At the r2SCAN level, CaGeN (space group C2/m) shows a total magnetic moment per atom of 0.0 Bohr magnetons per atom.
At the PBEsol level, a (210)-oriented GaMg surface (space group I41/a) shows a specific surface energy of 0.7 J m⁻².
At the diffusion Monte Carlo on cohesion (with LDA's fixed nodes) level, wurtzite BeO (space group P63mc) shows an E_coh (DMC) of 6.12 eV atom⁻¹. Measurements on it find a cohesive energy of 6.0403 eV per atom (hexagonal, 0 K).
According to r2SCAN, Ag3NiSc4 (space group P4/mmm) has a K0 of 95 GPa.
At the r2SCAN level, a (001)-oriented B8O surface (space group Cm) (remark: may be polar) shows a specific surface energy of 2.6 J m⁻².
According to r2SCAN, a (100)-oriented ordered AuGa0.5Al0.5S2 surface (space group I-4) (remark: perhaps lowered by a distortion) has a specific surface energy of 0.4 J m⁻².
At the HSE06 level, OV (space group Pmmn) shows an E_f of -2.5 eV atom⁻¹. In the lab, OV (Fm-3m) shows a formation enthalpy of -418.4 kJ/mol, or -2.168 eV/atom (298 K).
At the PBEsol level, C2CrTi (space group P63/mmc) shows a mass per unit volume of 5.80 g/cc, a formation energy with respect to competing phases of 34 meV/atom and an electronic DOS g(EF) of 0.10 per eV per atom.
At the the RPA on the bulk modulus (on r2SCAN's orbitals) level, hexagonal BOs shows a bulk modulus in the random-phase approximation of 379 GPa. In the lab, it shows a bulk modulus of 431 GPa (powder).
At the HSE06 level, Sr2Bi2Se5 (space group P-3m1) shows a calculated energy gap of 1.2 eV.
At the DD-r2SCANH with spin-orbit coupling level, Ag3S2SbSe2 (space group C2) shows a calculated energy gap of 1.1 eV.
At the r2SCAN level, Ca5Ni3 (space group I4/mcm) shows an E_f of 0.0 eV atom⁻¹.
At the r2SCAN+rVV10 level, Al2S3 (space group Imm2) shows a shear modulus μ of 25 GPa and a tensile modulus of 63 GPa.
According to HSE06, As16S17 (space group P1) has a calculated smallest valence-to-conduction band separation at the same k-point of 2.71 eV.
According to an optimally tuned hybrid (PBE-based, with a spin-orbit correction), Cd2Ge2AsP3 (space group C2) has a calculated lowest direct band gap minus fundamental band gap from the optimally tuned hybrid of 0.00 eV.
At the r2SCAN+U level, Ni3Mo2O8(TeO3) (space group C2/m) shows a maximum magnetic moment on an individual atom of 1.70 μ_B, a spontaneous magnetization of 0.00 T and a FM stabilisation energy against the most favourable competing order of -2 meV per magnetic atom.